Computed values

La2Rh3Ir2B4 (Fmmm)
functional: DFT (r2SCAN)
volume: 14.3 Å³/atom

RhPt2Ag (P4/mmm)
functional: DFT (r2SCAN)
volume: 15.4 Å³/atom

TlCaVBr6 (C2/c)
functional: r2SCAN+U+rVV10
volume: 32.9 Å³/atom

SrNi6Ge4 (P-6m2)
functional: DFT (r2SCAN)
volume: 13.9 Å³/atom

TlNbV2O8 (Pnma)
functional: DFT (r2SCAN)
volume: 15.7 Å³/atom

Nb6W5Mo (Immm)
functional: DFT (r2SCAN)
volume: 16.8 Å³/atom

UCrP (P21/m)
functional: DFT (r2SCAN)
volume: 16.2 Å³/atom

Y4Pt3Ag (R-3m)
functional: DFT (r2SCAN)
volume: 21.7 Å³/atom

Na2PbRu3O8 (R3m)
functional: DFT (r2SCAN)
volume: 13.0 Å³/atom

La6Ag5 (Immm)
functional: DFT (r2SCAN)
volume: 29.4 Å³/atom

RbLiDy2O4 (Cmcm)
functional: DFT (r2SCAN)
volume: 14.5 Å³/atom

LaIr3P (I4mm)
functional: DFT (r2SCAN)
volume: 17.4 Å³/atom

Li2YAtO6 (R-3)
functional: DFT (r2SCAN)
volume: 12.3 Å³/atom

Pt7Cu2 (P-31m)
functional: DFT (r2SCAN)
volume: 14.6 Å³/atom

CsRbSnSe2S (C2/m)
functional: r2SCAN+rVV10
volume: 36.3 Å³/atom

HfNbTe4 (P2/m)
functional: r2SCAN+rVV10
volume: 28.7 Å³/atom

ScVMn4 (R3m)
functional: DFT (r2SCAN)
volume: 15.4 Å³/atom

SrCuMnS3 (P2_1/m)
functional: DFT (r2SCAN)
volume: 19.2 Å³/atom

Pd6AuAl (P4/mmm)
functional: DFT (r2SCAN)
volume: 15.0 Å³/atom

Na3Ag3CuF8 (C2/m)
functional: DFT (r2SCAN)
volume: 14.0 Å³/atom

Mn6GeSi (Amm2)
functional: DFT (r2SCAN)
volume: 13.1 Å³/atom

RbLi2TaSe4 (Ama2)
functional: r2SCAN+rVV10
volume: 29.3 Å³/atom

Mg2Pd3Ag (P-3m1)
functional: DFT (r2SCAN)
volume: 15.7 Å³/atom

Li4GeSe4 (Cmcm)
functional: DFT (r2SCAN)
volume: 21.9 Å³/atom

Y5Sc4Pd4 (I4/m)
functional: DFT (r2SCAN)
volume: 24.2 Å³/atom

Sc3CoGe3 (C2/m)
functional: DFT (r2SCAN)
volume: 17.6 Å³/atom

Na2Zr4(AsO4)3(PO4)3 (R32)
functional: DFT (r2SCAN)
volume: 15.0 Å³/atom

CaCu(SeO3)2 (C2/c)
functional: r2SCAN+U
volume: 14.2 Å³/atom

Ba5SrZn4 (P4/mmm)
functional: DFT (r2SCAN)
volume: 39.0 Å³/atom

Rb4Se5S3 (C2/m)
functional: r2SCAN+rVV10
volume: 33.5 Å³/atom

Ca2CoF6 (P2_1/c)
functional: r2SCAN+U
volume: 13.7 Å³/atom

C10H5FN2 (P-1)
functional: r2SCAN+rVV10
volume: 10.8 Å³/atom
measured: volume = 11.77 Å³/atom (293 K, diffraction)